Computed values

When cubic Nb₃Co₃N [Fd3̄m, no. 227] is calculated with PBEsol, the volume is 12.3 Å³/atom.
When Pb(OH)2 [Cmc21] is calculated with r2SCAN+rVV10, the volume is 12.1 Å³/atom.
We ran PBE on Zr3Ti2Ga3 [P63/mcm] and found that its volume is 18.8 Å³/atom. In the lab, it shows a volume of 18.94 Å³/atom (diffraction).
When Na3Sn3BiSb2 [P63mc] is calculated with r2SCAN, the volume is 32.4 Å³/atom.